Simulation summary

Experiment gives MnBi2Te4 (R-3m) an ordered moment of 4.04 μB (for Mn, 10 K, neutron powder diffraction). At the r2SCAN+rVV10 level, MnBi2Te4 (No. 166) shows a maximum on-site magnetic moment of 4.47 μ_B, a Js of 0.00 T and an energy advantage of parallel spin alignment over the best alternative arrangement of -2 meV per magnetic atom. According to derived from r2SCAN and from the RPA on formation and cohesion (on r2SCAN's orbitals), 2H-NiBaO3 has an unsigned error in the DFT E_form relative to RPA of 0.07 eV/atom. According to DFT-r2SCAN, IrFe3O6 (No. 206) has a ΔHf of -1.39 eV/atom. According to DFT-r2SCAN, AlFeTi (No. 62) has a bulk modulus K of 123 GPa. According to DFT-r2SCAN, TcMgCN (No. 160) has a bulk modulus K of 244 GPa. At the DFT-r2SCAN level, V2HF3 (No. 38) shows a maximum on-site magnetic moment of 1.95 μ_B, a Js of 0.00 T and an energy advantage of parallel spin alignment over the best alternative arrangement of -92 meV per magnetic atom. At the r2SCAN+U level, V2MgO3 (No. 139) shows a bulk modulus K of 180 GPa. According to DFT-r2SCAN, Fe3Pt4 (R3) has a ρ of 15.81 g/cm³, an energy above the lowest-energy combination of other phases of 79 meV/atom, an E_coh per atom of 5.49 eV/atom and a DOS(EF) of 0.69 per eV per atom. According to diffusion Monte Carlo on cohesion (with LDA's fixed nodes), Mg3KCs2P3 (No. 129) has a DMC cohesive energy of 2.76 eV/atom. According to diffusion Monte Carlo on cohesion (with LDA's fixed nodes), MgSiF6 (R-3) has a DMC cohesive energy of 5.07 eV/atom. At the PBEsol+DMFT at 600 K with a fixed double counting, paramagnetic level, YMgCo2 (Pmma) (double counting: fixed, bands: pbesol, kelvin: 600) shows an Eg (DMFT, paramagnetic) of 0.0 eV, a DFT+DMFT mass enhancement factor of 2.15, a DMFT-calculated electronic heat capacity coefficient per f.u. of 56.4 mJ/(mol K²), a largest persistent on-site moment along one axis in the paramagnetic DMFT solution of 0.79 μ_B and a largest equal-time local moment along one axis in DMFT of 1.58 μ_B. At the DD-r2SCANH with spin-orbit coupling level, Bi2O3 (No. 15) shows a DD-r²SCANH direct–fundamental gap difference Eg,dir − Eg of 0.37 eV. According to r2SCAN+rVV10, Mo2YN5 (No. 15) has a volume of 10.7 Å³ per atom. According to r2SCAN+rVV10, CoCu2GeAs3 (P-1) has a volume of 15.7 Å³ per atom. According to r2SCAN+U+rVV10, NiBi2O5 (No. 9) has a ρ of 8.51 g/cm³ and an energy above the lowest-energy combination of other phases of 108 meV/atom. According to r2SCANh, MoHf3N6 (No. 206) has a net magnetic moment μ of 0.00 μB/atom. According to r2SCAN+U, Mn2SiO5 (Pnnm) has a ΔHf of -2.41 eV/atom. At the DFT-r2SCAN level, AuCuAgNaS2 (No. 129) shows a volume of 19.0 Å³ per atom. According to DFT-r2SCAN, Mo2SrO4 (No. 2) has a theoretical band gap of 1.20 eV. According to DFT-r2SCAN, NaCu(SO4)F (C2/c) (element: Na) has an average binding energy of sodium to the host lattice of 4.96 eV, a mean deinsertion voltage from the starting composition to the Na-free host of 4.96 V, a volume expansion on Na insertion, relative to the empty host of 15.8 %, an E_hull of the fully Na-depleted phase (that phase excluded from the hull) of 61 meV/atom and a cathode specific energy vs. Na metal of 659 Wh/kg. At the DFT-r2SCAN level, Cu5AlO4 (R3m) shows a theoretical band gap of 0.00 eV. At the DFT-r2SCAN level, ZrO2 (P3) shows a net magnetic moment μ of 0.00 μB/atom. At the r2SCAN+rVV10 level, LiAlHO (P-3m1) shows a ΔHf of -1.61 eV/atom. According to r2SCAN+U, ZrCrCoO5 (No. 14) has a ΔHf of -2.50 eV/atom. According to r2SCAN+rVV10, BiTl2K2 (No. 15) has a ρ of 6.34 g/cm³ and an E_coh per atom of 2.09 eV/atom. According to DFT-r2SCAN, Mn7Nb2Ta4H3 (No. 155) has a ρ of 10.34 g/cm³, an energy above the lowest-energy combination of other phases of 50 meV/atom, an E_coh per atom of 4.74 eV/atom and a DOS(EF) of 0.58 per eV per atom. According to r2SCAN+rVV10, Ti2SiO6 (No. 82) has a ΔHf of -3.23 eV/atom. At the r2SCAN+rVV10 level, Pt3P4 (No. 1) shows a net magnetic moment μ of 0.00 μB/atom. At the DFT-r2SCAN level, Be17Cr2 (No. 166) (no spin) shows a volume of 8.2 Å³ per atom. At the DFT-r2SCAN level, Ir3Cr2Ti (No. 132) shows a theoretical band gap of 0.00 eV. According to DFT-PBEsol, PtTa4C3 (No. 194) has a net magnetic moment μ of 0.00 μB/atom. According to DFT-r2SCAN, VTi4O5 (No. 12) has a shear modulus of 116 GPa and a Young modulus of 291 GPa.